1. TiNiCd (P6̄2m): DFT (r2SCAN) density of states within about 0.2 eV of the Fermi level 0.974 states/eV per atom
2. vacancy-ordered double perovskite Rb₂PtCl₆: DFT-PBEsol density 3.980 g/cm³, mean distance to the nearest neighbour 2.581 Å, lattice constant a 9.884 Å, mean distance from the Rb site to its 12 nearest neighbours 3.498 Å; vs measured: density 3.94 g/cm³ (290.65 K), a = 9.9 Å (K2PtCl6 type (J1_1))
3. Cd4S3Se (P3m1): Stillinger-Weber (force field) lowest optical phonon at the zone centre (negative if imaginary) 58.46 cm⁻¹
4. rock-salt TiC (Fm-3m): DFT-PBEsol volume 9.9 Å³ per atom; vs measured: volume 10.13 Å³/atom (diffraction)
5. Pb₂ZrSnO₆ (P4mm): PET-MAD-S 1.6 (machine-learned potential) volume 14.2 Å³ per atom
6. MnFePtNi₅ (Pmm2): DFT (r2SCAN) (remark: doubtful: it includes the strain energy of another functional's geometry) formation energy -0.23 eV per atom
7. MgZnO2 (P-6m2), -1.5% biaxial strain in the (10-10) plane, other dimensions held: rigid-ion Morse (force field) energy relative to the unstrained cell 5.116 meV/atom, mean in-plane stress, positive in tension -5.155 GPa
8. Heusler Co₂MnSi (Fm3̄m): DFT-PBE (remark: doubtful) density of states within about 0.2 eV of the Fermi level 0.292 states/eV per atom, spin polarisation near the Fermi level 99.19 %
9. Mo2Sn2S5Se3 (Cm): DFT (LDA) (remark: doubtful: the average over energy may be far from the value at the Fermi level itself, and can even change the other way) density of states within about 0.4 eV of the Fermi level 0.504 states/eV per atom
10. zinc blende BP (F4̄3m), -4.5% (111) biaxial strain, out-of-plane dimension fixed: DFT-PBEsol energy relative to the unstrained cell 75.43 meV/atom, mean in-plane stress, positive in tension -25.41 GPa
11. ordered Sn₀.₅Si₀.₅C (P3m1): DFT-PBEsol hole mass (harmonic mean over directions) 0.513 m_e, shear modulus (Hill average) 117.3 GPa, Young's modulus (Hill average) 286.1 GPa, elastic constant C11 339.1 GPa, elastic constant C12 92.98 GPa
12. MoReS₄ (P6̄m2), 1 GPa: PBE+D3(BJ) volume 16.6 Å³ per atom
13. AlN, (112̄0)-plane biaxial strain: -4.5%: SevenNet-l3i5+D3(BJ) (machine-learned potential) energy relative to the unstrained cell 46.11 meV/atom, mean in-plane stress, positive in tension -14.87 GPa
14. Sr₂ScFeO₅ (Ima2): PBE+U magnetic moment 0.00 μB per atom
15. 1T-NiTe₂: PBE+D3(BJ) density of states within about 0.2 eV of the Fermi level 0.530 states/eV per atom, mean Fermi velocity 6.108 10⁵ m/s
16. MoS₂, 2D form: DFT-PBE mean in-plane Young's modulus of the sheet 124.6 N/m
17. CsCl-type RuSi (Pm3̄m), 3 GPa: PW91 volume 12.6 Å³ per atom
18. Ca (Im3̄m): r2SCAN+D3(BJ) density of states within about 0.2 eV of the Fermi level 1.420 states/eV per atom, resistivity times mean free path, ρλ (mean over directions) 10.74 10⁻¹⁶ Ω m², energy relative to the fcc structure 14.16 meV/atom
19. SbInSe₂Te (R3m): PET-OMAD-S+D3(BJ) (machine-learned potential) elastic constant C44 18.90 GPa, Poisson's ratio (Hill average) 0.349
20. body-centered tetragonal In, 8 GPa: DFT-PBEsol density of states within about 0.2 eV of the Fermi level 0.412 states/eV per atom, mean Fermi velocity 15.95 10⁵ m/s, Drude plasma energy (mean over directions) 11.31 eV, Drude plasma energy (in the basal plane) 11.10 eV, Drude plasma energy (along c) 11.73 eV, resistivity times mean free path, ρλ (mean over directions) 6.546 10⁻¹⁶ Ω m²; vs measured: In (I4/mmm) at ambient pressure: plasma energy 10.9 eV (unrestricted Drude plus two-Lorentz fit)
21. paraelectric SnPS₃: DFT-PBE volume 24.3 Å³ per atom; vs measured: volume 22.66 Å³/atom (diffraction)
22. NaCl-type InAs: PET-MAD-S 1.6 (machine-learned potential) bulk modulus 61 GPa; vs measured: bulk modulus 40.6 GPa (rock-salt, high-pressure phase, extrapolated to zero pressure, EDXD)
23. YSc4GaN6 (P4mm), -2% uniaxial strain along [001]: DFT-PBEsol energy relative to the unstrained cell 3.354 meV/atom, uniaxial stress, positive in tension -4.615 GPa
24. Ga₂AlP₂As (P3m1), 4 GPa: SCAN computed band gap 1.75 eV